Computed values

Crystal; Symmetry; Case; observed; Method; Remark; Result
silver gallium telluride (AgGaTe2); No. 122; Ta dopant on an Ag site, substituted fraction x = 1/8; undoped AgGaTe2 (I-42d): band gap = 1.15 eV; HSE12s; -; "calculated widest gap near the Fermi level 0.644 eV; calculated gap between filled and empty levels 0.000 eV"
Al3BNP3; No. 8; -; -; r2SCAN+D4; -; hole mass (harmonic mean over directions) 0.363 m_e
(001)-oriented Ag2In surface; No. 62; 13.2 Å thick film; -; DFT (r2SCAN); -; "mean distance to the nearest neighbour 2.899 Å; distance between the film's outermost nuclei 11.88 Å; shortest distance between two atoms 2.801 Å"
CaCu2Sb2O4Se2; No. 139; -; -; rVV10; doubtful: it relaxed to a cell whose proportions differ from the given one's by over 8%; density of states within about 0.4 eV of the Fermi level 0.436 states/eV per atom
MoReSn2S8; No. 1; Ge dopant on a Sn site (site 1 of 2), substituted fraction x = 1/6; -; optB88-vdW; -; density of states within about 0.4 eV of the Fermi level 0.316 states/eV per atom
(100)-oriented Au2Zn3 surface; No. 43; 6.9 Å thick film; -; hybrid DFT (HSE06); -; work function 4.60 eV
Hf2Zr2S7Se; No. 8; 2D sheet, number of layers: 2; -; DFT-LDA; -; ionization potential 6.34 eV
Cu2ZrSSeTe; No. 2; Bi dopant on a Te site, substituted fraction x = 1/4; -; DFT (r2SCAN); -; "lattice constant a 3.914 Å; lattice constant b 7.235 Å; lattice constant c 10.09 Å; mean distance from the doped site to its 3 nearest neighbours 2.683 Å; change in volume per atom 0.189 %"